monoclinic cadmium manganese sulfide (CdMnS2) (Cm, No. 8) was studied in PET-OMat-S+D3(BJ) (machine-learned potential) (remark: without LO-TO splitting), where its highest phonon wavenumber at q = 0 (without LO–TO splitting) equals 312 cm-1. Within PET-MAD-S 1.6 (machine-learned potential), orthorhombic tantalum aluminum carbide (Ta5AlC6) (Pmmm, No. 47) (remark: without LO-TO splitting) is found to have a highest phonon wavenumber at q = 0 (without LO–TO splitting) of 695 cm-1. Within revPBE+D3(BJ), orthorhombic InAlPBi (Pmm2, No. 25) (remark: without LO-TO splitting) is found to have a highest phonon wavenumber at q = 0 (without LO–TO splitting) of 372 cm-1. Within DFT (LDA), Al2AsSb (R3m) (+2.4% biaxial strain in the (10-10) plane) (remark: without LO-TO splitting) is found to have a highest phonon wavenumber at q = 0 (without LO–TO splitting) of 346 cm-1. tetragonal lead hafnium titanium oxide (Pb3HfTi2O9) (P4mm, No. 99) was studied in MACE-MPA-0 (machine-learned potential) (remark: without LO-TO splitting), where its highest phonon wavenumber at q = 0 (without LO–TO splitting) equals 877 cm-1. monoclinic Ti3SiSe8 (C2/m, No. 12) was studied in GFN1-xTB (tight binding) (remark: without LO-TO splitting), where its highest phonon wavenumber at q = 0 (without LO–TO splitting) equals 361 cm-1. rhombohedral Cu2Mg2CO (R3m, No. 160) was studied in SevenNet-0 (machine-learned potential) (remark: without LO-TO splitting), where its highest phonon wavenumber at q = 0 (without LO–TO splitting) equals 579 cm-1. rhombohedral Mg2AsBr (R3m, No. 160) was studied in vdW-DF (remark: without LO-TO splitting), where its highest phonon wavenumber at q = 0 (without LO–TO splitting) equals 334 cm-1. Within MACE-MPA-0 (machine-learned potential), cubic barium titanium tin oxide (BaTi2SnO6) (Fm-3m, No. 225) (remark: without LO-TO splitting) is found to have a highest phonon wavenumber at q = 0 (without LO–TO splitting) of 745 cm-1. HfTe2 (P-3m1) was studied in r2SCAN+rVV10 (remark: without LO-TO splitting), where its highest phonon wavenumber at q = 0 (without LO–TO splitting) equals 181 cm-1. Within PET-OMAD-S (machine-learned potential), trigonal indium gallium aluminum phosphide (InGaAlP3) (P3m1, No. 156) (uniaxial strain ∥ [1-100]: -2.25%, transverse dimensions constant) (remark: without LO-TO splitting) is found to have a highest phonon wavenumber at q = 0 (without LO–TO splitting) of 435 cm-1. Within PBE+D3(BJ), monoclinic indium sulfide (InS) (C2/m, No. 12) (remark: without LO-TO splitting) is found to have a highest phonon wavenumber at q = 0 (without LO–TO splitting) of 290 cm-1. Experimentally, InS (Pnnm) has a highest zone-centre phonon of 317.6 cm⁻¹ (single crystal, 300 K, Raman scattering).